DFT results

HSE06+D3(BJ) predicts that Hg2Cl3I (Pmm2) (remark: doubtful: it relaxed to a cell whose proportions differ from the given one's by over 8%) has a theoretical energy band gap of 1.99 eV.
WC predicts that Zr2NiAu (P4mm) has a theoretical energy band gap of 0.00 eV.
r²SCAN+D3(BJ) gives alpha-strontium metasilicate (C2/c, no. 15) a theoretical energy band gap of 5.33 eV.
HSE12 gives B4PAsSb2 (I-42m) (+1.5% biaxial strain in the (001) plane) a theoretical energy band gap of 1.45 eV.
PBEsol0 gives CuGaSeTe (I212121) (+0.8% biaxial strain in the (100) plane) a theoretical energy band gap of 1.64 eV. Measurements on CuGaSeTe (I-42d) find a band gap of 1.4 eV (film, optical transmittance and reflectance).
HSE predicts that TaWSe2Te2 (P3m1, no. 156) (+0.5% equibiaxial strain in (0001)) has a theoretical energy band gap of 0.00 eV.
HSE predicts that Mg2Cd3S2Te3 (Imm2, no. 44) has a theoretical energy band gap of 1.71 eV.
HSE predicts that In3AsS2 (Immm, no. 71) (at the lattice parameters of Sc3AsS2) has a theoretical energy band gap of 0.00 eV.
DFT-LDA gives Na7LiO4 (Imm2, no. 44) a theoretical energy band gap of 1.13 eV.
rSCAN gives HfTaNbCu (F-43m, no. 216) a theoretical energy band gap of 0.00 eV.
HSE predicts that MgIn2Se2S2 (P1, no. 1) has a theoretical energy band gap of 2.52 eV.
HSE predicts that 6H-silicon carbide (P63mc, no. 186) (+0.5% equibiaxial strain in (10-10)) has a theoretical energy band gap of 2.87 eV. As measured, unstrained SiC (6H, P63mc) has a band gap of 3.02 eV.